At the SevenNet-0 (machine-learned potential) level, Mg4Zn4S5Se3 in R3m shows an energy of formation of -1.0 eV/atom.
At the GGA-PBE level, NaMgSb in P4/nmm shows a volume of 28 Å³/atom. In experiments on NaMgSb (P4/nmm), the volume is 27.57 Å³/atom (diffraction).
At the PBE0@PBE level, InGaPAs in Cm (-0.75% uniaxial strain along [010]) shows a calculated band gap of 1.8 eV.
At the GGA-PBEsol level, YAu2Tl in Fm-3m (remark: without LO-TO splitting) shows a top optical phonon of 132 cm-1.
According to GFN1-xTB (tight binding), InGa3O6 in Cm (-1% biaxial strain in the (010) plane) has a volume of 12 Å³/atom.
According to r²SCAN, Pd3As in I-4 (+1% biaxial strain in the (001) plane) has a lattice constant a of 10.17 Å, a lattice constant c of 4.775 Å, a density of 10.59 g/cm³, a mean distance to the nearest neighbour of 2.498 Å, a shortest distance from As to its first shell of neighbours of 2.481 Å and a longest distance from As to its first shell of neighbours of 2.727 Å. When unstrained Pd3As (Fe3P type, I-4) is measured, the density is 10.88 g/cm³. When unstrained Pd3As (Ni3P type, I-4) is measured, a = 9.951, c = 4.817 Å.
At the revPBE level, NbTiGeSi3 in C2 (remark: doubtful: it includes the strain energy of another functional's geometry) shows an energy of formation of -0.5 eV/atom.
According to GGA-PBEsol, YFe3 in R-3m has a net moment of 1.2 μB/atom. In the lab, it shows a saturation moment per atom of 1.33 μB (2 K, SQUID magnetometry).
At the PET-MAD-S 1.6 (machine-learned potential) level, Nb2F in Fmmm shows a bulk modulus of 155 GPa.
According to GGA-PBEsol, iron oxyfluoride in Pmn2_1 (-1.2% biaxial strain in the (001) plane) has a largest spin moment on one atom of 3.524 μB, an energy relative to the unstrained cell of 2.308 meV/atom and a mean in-plane stress, positive in tension of -2.041 GPa. In experiments on unstrained FeOF (P42/mnm), the ordered moment is 4.8 μB (for Fe, 4.2 K).
According to GGA-PBEsol, geikielite (MgTiO3) in R-3 (at 2.5 GPa) has a calculated band gap of 3.6 eV. In experiments on MgTiO3 (geikielite, R-3) at ambient pressure, the band gap is 3.7 eV.
At the GGA-PBEsol level, zinc-blende cadmium telluride (remark: doubtful) shows a mean electronic relative permittivity of 9.388. In the lab, CdTe (F-43m) shows an electronic permittivity of 7.3.
At the GGA-PBE level, β-pyrochlore CsOs2O6 shows a lattice constant a of 10.28 Å, a density of 7.454 g/cm³, a mean distance to the nearest neighbour of 2.073 Å, a shortest distance from Cs to its first shell of neighbours of 3.197 Å and a longest distance from Cs to its first shell of neighbours of 3.198 Å. As measured, it has a = 10.149 Å (β-pyrochlore).
According to GGA-PBE, Ta3VS10 in P4mm (at 1 GPa) (remark: doubtful) has a largest spin moment on one atom of 0.743 μB.
At the GGA-PBE level, TaNb5N6 in R32 (at 9 GPa) shows a change in volume of -2.650 %.
At the DFT-LDA level, SrAgAs in P6_3/mmc (remark: without LO-TO splitting) shows a top optical phonon of 192 cm-1.
According to GGA-PBEsol, K2TaNbO6 in Pm (-3% biaxial strain in the (001) plane) (remark: doubtful) has a hole mass (harmonic mean over directions) of 1.481 m_e.
According to r²SCAN+rVV10, Ba2BiTaO6 in Pmm2 (remark: doubtful) has a hole mass (harmonic mean over directions) of 1.083 m_e.
According to PET-OMAD-S (machine-learned potential), MgCdSSe in Pmm2 (-2% biaxial strain in the (001) plane) has an energy relative to the unstrained cell of 2.818 meV/atom and a mean in-plane stress, positive in tension of -0.918 GPa.
At the rev-vdW-DF2 level, MoSeTe in P-6m2 (remark: doubtful: the gap is so narrow that the bands may be inverted) shows a hole mass (harmonic mean over directions) of 1.001 m_e.
According to GGA-PBE, ZrTiPt2Si4 in Pm (+1.5% biaxial strain in the (010) plane, other dimensions held) has a density of states within about 0.2 eV of the Fermi level of 0.368 states/eV per atom, an energy relative to the unstrained cell of 6.311 meV/atom and a mean in-plane stress, positive in tension of 4.510 GPa.
According to GGA-PBE, delafossite CuAlO2 in R-3m has a shear modulus (Hill average) of 78.90 GPa, a Young's modulus (Hill average) of 204.6 GPa, an elastic constant C11 of 283.8 GPa, an elastic constant C12 of 72.97 GPa and an elastic constant C13 of 82.06 GPa.
According to SevenNet-l3i5+D3(BJ) (machine-learned potential), MgZnHgTe3 in Imm2 (-1% biaxial strain in the (001) plane) has a volume of 32 Å³/atom.
At the GGA-PBE level, CoCu2 in Fm-3m shows an elastic constant C44 of 8.82 GPa and a largest spin moment on one atom of 1.612 μB.
At the PBE+D3(BJ) level, antimony telluride in Pnma (+2.4% uniaxial strain along [001], other dimensions held) shows a mean distance to the nearest neighbour of 2.905 Å, a shortest distance from Te to its first shell of neighbours of 2.849 Å and a longest distance from Te to its first shell of neighbours of 3.335 Å.
At the GGA-PBE level, WNiGe in P4/nmm shows a volume of 14 Å³/atom.
According to DFT-LDA, iron(II) sulfide in P4/nmm (remark: doubtful: it includes the strain energy of another functional's geometry) has an energy relative to the P63/mmc structure of -165.7 meV/atom.
According to GLLB-SC, Ge5Si11 in Pm (-1% biaxial strain in the (001) plane) has a mean electron mass of 0.27 m_e.
At the DFT-LDA level, Ti3Pt in Pm-3n (-1.5% uniaxial strain along [111]) shows a density of states within about 0.2 eV of the Fermi level of 1.244 states/eV per atom.
At the DFT-LDA level, NbWO5 in Amm2 (+2.4% biaxial strain in the (001) plane) shows a density of states within about 0.2 eV of the Fermi level of 0.458 states/eV per atom.
At the optB86b-vdW level, YIn2GaSb4 in Pmm2 shows a density of states within about 0.2 eV of the Fermi level of 0.480 states/eV per atom.
According to GGA-PBEsol, TaFeGe in P-62m (spins ferromagnetic) has a volume of 14 Å³/atom.